{"compound": "orthorhombic C7H6BrNO", "space_group": "P212121", "method": "hybrid DFT (HSE06)", "theoretical E_gap [eV]": 3.85}
{"compound": "tetragonal AuBiF6", "space_group": "P41212", "method": "hybrid DFT (HSE06)", "theoretical E_gap [eV]": 2.97}
{"compound": "Ca2YSbO6", "space_group": "R-3", "method": "GW (G0W0 from r2SCAN)", "theoretical E_gap [eV]": 6.52}
{"compound": "Na2S", "space_group": "P63/mmc", "method": "hybrid DFT (HSE06)", "theoretical E_gap [eV]": 2.75}
{"compound": "Hg3GeO4", "space_group": "P1", "method": "hybrid DFT (HSE06)", "theoretical E_gap [eV]": 2.79}
{"compound": "orthorhombic F6HfSr", "space_group": "Cmme", "method": "DFT (r2SCAN)", "theoretical E_gap [eV]": 8.04}
{"compound": "Rh2Zr2O7", "space_group": "Fd-3m", "method": "hybrid DFT (HSE06)", "theoretical E_gap [eV]": 2.92}
{"compound": "hexagonal In5SiSr5", "space_group": "P-6m2", "method": "DFT (r2SCAN)", "theoretical E_gap [eV]": 0.00}
{"compound": "CoSb2O6", "space_group": "P42/mnm", "method": "hybrid DFT (HSE06)", "theoretical E_gap [eV]": 1.87, "experiment": "optical gap 1.82 eV (powder, UV-visible spectroscopy)"}
{"compound": "SrGeV2O8", "space_group": "C2/c", "method": "hybrid DFT (HSE06)", "theoretical E_gap [eV]": 4.73}
{"compound": "C4H10CaN2O10", "space_group": "C2/c", "method": "hybrid DFT (HSE06)", "theoretical E_gap [eV]": 5.33}
{"compound": "monoclinic MgSc4Y5", "space_group": "P2/m", "method": "DFT (r2SCAN)", "theoretical E_gap [eV]": 0.00}
{"compound": "triclinic Al3Ca3N5", "space_group": "P-1", "method": "hybrid DFT (HSE06)", "theoretical E_gap [eV]": 3.81}
{"compound": "VMo2B2", "space_group": "P4/mbm", "method": "DFT (r2SCAN)", "theoretical E_gap [eV]": 0.00}
{"compound": "monoclinic Cl5Cs2FU", "space_group": "Cm", "method": "r2SCAN+U", "theoretical E_gap [eV]": 2.03}
{"compound": "RbGdSe2", "space_group": "R-3m", "method": "hybrid DFT (HSE06)", "theoretical E_gap [eV]": 2.74}